DFT results

Ga2Al2AsSb3 [R3m] by GGA-PBEsol → atomic volume 27.2 Å3/atom
tin tetrafluoride [I4/mmm], 2D sheet, 4-layer slab by LDA → cleaving energy 0.52 J/m^2
FeSi-type ruthenium monosilicide [P2₁3], Ru_Si⁰ defect, 32-atom supercell by GGA-PBE → mean outward NN displacement Δr around the defect -0.006 angstrom, largest atomic shift in the host crystal 0.281 angstrom
Hf₃SiO₈ [Immm] by LAK → effective mass of electrons 0.90 mₑ
zincblende aluminum arsenide [F-43m] by GGA-PBE → calculated largest eigenvalue gap in the neighborhood of the Fermi level 1.500 eV, calculated electronic gap between occupied and empty levels 1.500 eV [observed: band gap 2.16 eV (approximate)]
TaTiCN(11-20) [R3m], 7.7-Å-thick slab by GGA-PBE (remark: doubtful: it includes the strain energy of another functional's geometry) → γ_surf 3.13 J/m^2
Bi₂Sb₂Se₃Te₂S [Cm] by PET-MAD-S 1.6+D3(BJ) (machine-learned potential) → atomic volume 29.8 Å3/atom
TiMoN2 [P-6m2], (11-20) surface, 4.3 Å film by LDA → mean distance to the closest neighbouring atom 1.954 angstrom, slab thickness between the outermost nuclei 2.743 angstrom, shortest interatomic distance 1.916 angstrom
MgAgSb [F-43m] by MACE-MPA-0 (machine-learned potential) → atomic volume 23.8 Å3/atom [observed: MgAgSb (I-4c2): volume 22.27 Å³/atom (diffraction)]
Au2AgSn [Cmcm], (001) surface, 12.3 Å film by LDA (VWN) (remark: doubtful: it includes the strain energy of another functional's geometry) → γ_surf 0.78 J/m^2
pyrite-type platinum dibismuthide, V_Pt⁰ defect, 24-atom supercell by GGA-PBEsol → mean outward NN displacement Δr around the defect -0.099 angstrom, largest atomic shift in the host crystal 0.131 angstrom
ReMoS₄ [Pmmn], 2D sheet, 4-layer slab by PBE+D3(BJ) → mean distance to the closest neighbouring atom 2.386 angstrom, thickness between the outermost atoms 21.36 angstrom, avg. interlayer spacing 6.023 angstrom
SrGe2 [P-3m1] by r2SCAN0 → calculated largest eigenvalue gap in the neighborhood of the Fermi level 1.050 eV, calculated electronic gap between occupied and empty levels 1.050 eV
Ru₄AsP [P4mm], Sn_As defect, on 1 of 4 sublattice sites by revTPSS (remark: doubtful: it includes the strain energy of another functional's geometry) → substitution energy 0.87 eV
LaYO3 [P2/m], neutral Y interstitial, 30-atom cell, from the pure elements by r²SCAN → E_f 5.50 eV
silicon dioxide(110) [I-4], 6.2-Å-thick slab by LDA → γ_surf 1.84 J/m^2 [observed: SiO2 (phase not stated): mean surface energy 0.287 J/m² (surface free energy in vacuo)]
TiHfN₂(10-10) [P-3m1], 5.3-Å-thick slab by LDA (remark: doubtful: it includes the strain energy of another functional's geometry) → γ_surf 1.96 J/m^2
B2 TiRu(110) [Pm-3m], 8.6-Å-thick slab by BLYP (remark: doubtful: it includes the strain energy of another functional's geometry) → γ_surf 1.88 J/m^2
In₄Sb₃As [P-43m], V_In⁰ defect, 32-atom supercell, referenced to the pure elements by PET-OMat-S (machine-learned potential) → E_f 2.23 eV
alpha-titanium [P6₃/mmc], Zr_Ti defect, on 1 of 36 sublattice sites by GGA-PBEsol → substitution energy 0.22 eV
Fe₃Mn [R-3m] by GGA-PBEsol (remark: doubtful) → unit-cell edge length a 2.416 angstrom, cell parameter along the c axis 23.68 angstrom, theoretical density 9.259 g/cm^3, mean distance to the closest neighbouring atom 2.413 angstrom, shortest interatomic distance 2.412 angstrom
Ba2LaCu3O7 [Pmmm], S substituting for O (site 4 of 4), 1 in 14 by GGA-PBE → substitution energy 2.55 eV
antimony(III) telluride [R-3m], 2D sheet, 3-layer slab by r2SCAN+rVV10 → E_vac − E_CBM 4.29 eV
Al₄Ga₃InO₁₂ [R3] by AM05 → effective mass of electrons 0.33 mₑ